compound	symmetry	method	volume per atom [Å^3/atom]	observed
Nb₄CoRh₃ intermetallic	Fmm2	r2SCAN+rVV10	15.2	-
Sr2NiH5	I4mm	r2SCAN	12.9	-
Ba₂SiO₄ (barium orthosilicate)	P2₁/m	PBEsol	17.4	Ba2SiO4 (Pnma): volume 15.84 Å³/atom (diffraction)
CsRbNa2Se2	P4mm	MACE-MPA-0 (machine-learned potential)	33.1	-